DFT results

1. CdCu2SiSe4 (space group I-42m, no. 121): DFT-HSE06 calculated smallest direct band-gap energy Eg,dir 1.55 eV
2. Ba3Rh(CN)3 (space group P63/m): DFT-HSE06 calculated smallest direct band-gap energy Eg,dir 1.55 eV
3. In2TeSe4 (space group C2/m, no. 12): DFT-HSE06 calculated smallest direct band-gap energy Eg,dir 1.78 eV
4. Ti3Ba4O10 (space group I4/mmm, no. 139): DFT-HSE06 calculated smallest direct band-gap energy Eg,dir 3.35 eV
5. MnMg2F6 (space group P-31m, no. 162): DFT-HSE06 calculated smallest direct band-gap energy Eg,dir 6.15 eV
6. AlScN2 (space group Pna2_1, no. 33): DFT-HSE06 calculated smallest direct band-gap energy Eg,dir 4.32 eV, volumetric mass density 3.44 g/cm3, energy relative to competing phases 176 meV per atom
7. PtCaF6 (space group R-3, no. 148): DFT-HSE06 calculated smallest direct band-gap energy Eg,dir 4.86 eV
8. Ru2SeS3 (space group R-3, no. 148): DFT-HSE06 calculated smallest direct band-gap energy Eg,dir 1.63 eV
9. ZrNbO4 (space group C2/m): DFT-HSE06 calculated smallest direct band-gap energy Eg,dir 1.36 eV
10. GaCuSr2O3S (space group P4/nmm, no. 129): DFT-HSE06 calculated smallest direct band-gap energy Eg,dir 2.06 eV, calculated Eg^SOC 2.06 eV [experiment: band gap 2.43 eV (powder, diffuse reflectance)]
11. BaCaMgP2 (space group Cmc21): DFT-HSE06 calculated smallest direct band-gap energy Eg,dir 2.06 eV, calculated Eg^SOC 1.82 eV, volumetric mass density 3.37 g/cm3, energy relative to competing phases 79 meV per atom
12. kochkarite (Bi4PbTe7): HSE06+D3 calculated smallest direct band-gap energy Eg,dir 0.68 eV, volumetric mass density 8.27 g/cm3, energy relative to competing phases 1 meV per atom [experiment: band gap 0.2 eV, density 7.94 g/cm³ (kochkarite, measured specific gravity, natural mineral)]
13. Be2TeS (space group I-42d, no. 122): DFT-HSE06 calculated smallest direct band-gap energy Eg,dir 2.97 eV, volumetric mass density 4.11 g/cm3, energy relative to competing phases 70 meV per atom
14. PtPb2O6 (space group Pnnm, no. 58): DFT-HSE06 calculated smallest direct band-gap energy Eg,dir 1.17 eV
15. MgCu2SiTeSe3 (space group Cm, no. 8): DFT-HSE06 calculated smallest direct band-gap energy Eg,dir 1.78 eV
16. rock-salt SrO: DFT-HSE06 calculated smallest direct band-gap energy Eg,dir 4.88 eV, volumetric mass density 5.03 g/cm3, energy relative to competing phases -777 meV per atom [experiment: smallest direct gap 5.79 eV (NaCl type, single crystal, 2 K, direct gap at X point), density 5.1 g/cm³ (cubic, 298 K)]
17. TlSbP2Se6 (space group P2_1, no. 4): DFT-HSE06 calculated smallest direct band-gap energy Eg,dir 2.12 eV [experiment: band gap 1.68 eV (powder, diffuse reflectance)]
18. InAsO3 (space group R3m): DFT-HSE06 calculated smallest direct band-gap energy Eg,dir 4.97 eV
19. MgHgCd2Se4 (space group I-42m): HSEsol calculated smallest direct band-gap energy Eg,dir 1.51 eV, calculated Eg^SOC 1.39 eV, volumetric mass density 5.78 g/cm3, energy relative to competing phases 12 meV per atom
20. Ra3CoC3N3 (space group P6_3/m, no. 176): DFT-HSE06 calculated smallest direct band-gap energy Eg,dir 1.56 eV
21. Ca3Ti2Si3O12 (space group Ia-3d): DFT-HSE06 calculated smallest direct band-gap energy Eg,dir 3.12 eV
22. ZrO2 (space group P21/m): DFT-HSE06 calculated smallest direct band-gap energy Eg,dir 5.89 eV, calculated Eg^SOC 5.89 eV [experiment: ZrO2 (P21/c): band gap 5.5 eV; ZrO2 (monoclinic, P21/c): smallest direct gap 5.3 eV (electron energy loss spectroscopy)]
23. FeCd2SbO6 (space group R3, no. 146): DFT-HSE06 calculated smallest direct band-gap energy Eg,dir 2.87 eV, calculated Eg^SOC 2.87 eV
24. Zn4MgO5 (space group C2/m, no. 12): DFT-HSE06 calculated smallest direct band-gap energy Eg,dir 3.59 eV, volumetric mass density 6.28 g/cm3, energy relative to competing phases 104 meV per atom [experiment: Zn0.8Mg0.2O (alloy, Fm-3m): smallest direct gap 4.73 eV (film, abstract says band gap)]
25. Au2HgGeTe3Se (space group Cm, no. 8): DFT-HSE06 calculated smallest direct band-gap energy Eg,dir 0.33 eV
26. Mo2Cu3O9 (space group P-1, no. 2): r²SCAN+U calculated smallest direct band-gap energy Eg,dir 2.11 eV
27. K3Tl3Bi2 (space group Cmcm): DFT-r2SCAN calculated smallest direct band-gap energy Eg,dir 0.22 eV
28. orthorhombic Ca2Si (space group Pnma, no. 62): DFT-HSE06 calculated smallest direct band-gap energy Eg,dir 0.55 eV [experiment: band gap 0.9 eV (298 K, from conductivity slope or optical absorption edge, not stated which)]
29. Ti3Gd2Na2O10 (space group I4/mmm, no. 139): DFT-HSE06 calculated smallest direct band-gap energy Eg,dir 3.67 eV, calculated Eg^SOC 3.67 eV
30. GaKTe2 (space group I-42d, no. 122): DFT-HSE06 calculated smallest direct band-gap energy Eg,dir 2.20 eV, calculated Eg^SOC 2.04 eV, volumetric mass density 4.08 g/cm3, energy relative to competing phases 35 meV per atom
31. Al2PbO5 (space group Cmcm, no. 63): r²SCANh calculated smallest direct band-gap energy Eg,dir 3.22 eV, volumetric mass density 6.17 g/cm3, energy relative to competing phases 124 meV per atom
32. Ag3In(PO4)2 (space group C2/m): DFT-HSE06 calculated smallest direct band-gap energy Eg,dir 3.37 eV